1. YGaAl2N4 in Pm: DFT-PBEsol m_h* (harmonic average over directions) 2.268 m_e
2. CrTiN2 in P63/mmc: DFT-PBEsol atomic volume 9 Å^3/atom
3. Mg3FeF8 in Cmmm, +1.8% shear strain between [010] and [100]: PBEsol+U magnetization M 0.3 Bohr magnetons per atom
4. Ge2CO6 in C2, +0.8% biaxial strain in the (001) plane: SevenNet-l3i5+D3(BJ) (machine-learned potential) strain energy per atom 0.497 meV per atom, average in-plane stress (tensile positive) 0.872 GPa
5. FePb2TaO6 in C2/m: DFT-r2SCAN mass density 9.702 g/cm^3, mean nearest-neighbour (NN) spacing 2.119 Å, lattice parameter a 9.778 Å, lattice parameter b 5.655 Å, cell length c 5.684 Å, ∠(a, c) of the conventional cell 125.5 °
6. B1 zinc(II) oxide, +1.6% biaxial strain in the (001) plane: rigid-ion Morse (force field) strain energy per atom 4.728 meV per atom, average in-plane stress (tensile positive) 4.990 GPa
7. Lu2Pb2O7 in C2/m: DFT-PBE E_f -1.9 eV per atom
8. Al4SbP3 in P-43m: PBE+D3(BJ) atomic volume 22 Å^3/atom
9. BSb, sheet: DFT-r2SCAN calculated energy band gap 0.4 eV
10. Fe2Co2PtNi3 in P4mm: DFT-PBEsol magnetization M 1.4 Bohr magnetons per atom
11. In4GaAlAs6 in P3m1: DFT-PBEsol lattice parameter a 4.193 Å, cell length c 20.75 Å, mass density 5.285 g/cm^3, mean nearest-neighbour (NN) spacing 2.553 Å
12. monoclinic nickel diphosphide: HSEsol calculated energy band gap 1.0 eV; vs experiment: band gap = 0.5 eV (monoclinic, polycrystal, thermal gap, extrapolated to 0 K, resistivity versus temperature)
13. Pd4GeSi in C2/m, -1.2% biaxial strain in the (001) plane: MACE-MPA-0 (machine-learned potential) (remark: doubtful) strain energy per atom 2.514 meV per atom, average in-plane stress (tensile positive) -2.053 GPa
14. MgZnO2 in P3m1, +1.5% biaxial strain in the (0001) plane: HSE06@PBE calculated energy band gap 3.6 eV; vs experiment: Mg0.5Zn0.5O (alloy): band gap = 4.5 eV (film, metastable solid solution)
15. MnFe2Pd4Ni5 in Pmmm: PET-OMat-S (machine-learned potential) (remark: without LO-TO splitting) highest phonon wavenumber at q = 0 (without LO–TO splitting) 251 1/cm
16. SiSn in P3m1: SCAN near-Fermi-level density of states (DOS, window half-width ≈ 0.4 eV) 0.143 states/eV per atom
17. Ni6Ge2P in P-62m: DFT (LDA) atomic volume 11 Å^3/atom
18. ScTaO4 in Pnc2, +1.6% uniaxial strain along [001]: DFT-r2SCAN calculated minimum direct energy gap 4.150 eV
19. CdZnP2S6 in C2, +1% biaxial strain in the (001) plane: PET-OMat-S+D3(BJ) (machine-learned potential) strain energy per atom 1.690 meV per atom, average in-plane stress (tensile positive) 1.283 GPa
20. Li3Ni3TeO8 in R-3m, -2.4% biaxial strain in the (0001) plane: DFT-r2SCAN near-Fermi-level density of states (DOS, window half-width ≈ 0.4 eV) 0.197 states/eV per atom, electron spin polarization in an energy window around E_F 95.09 %, maximum local spin moment 1.416 μB
21. TiTaAl2 in P4/mmm: SCAN (remark: doubtful) ⟨v_F⟩ 4.146 10⁵ m/s
22. Ti4NbN5 in R-3m, +1.5% uniaxial strain along [11-20]: PET-MAD-S 1.6 (machine-learned potential) atomic volume 10 Å^3/atom
23. zinc-blende mercuric selenide in F-43m, -0.75% biaxial strain in the (001) plane: PET-OMAD-S (machine-learned potential) (remark: without LO-TO splitting) highest phonon wavenumber at q = 0 (without LO–TO splitting) 128 1/cm; vs experiment: unstrained HgSe (F-43m): highest zone-centre phonon = 133 cm⁻¹ (90 K, Raman scattering)
24. 4H-carborundum in P63mc: DFT-PBEsol energy difference ΔE with respect to the R3m phase -0.11 meV per atom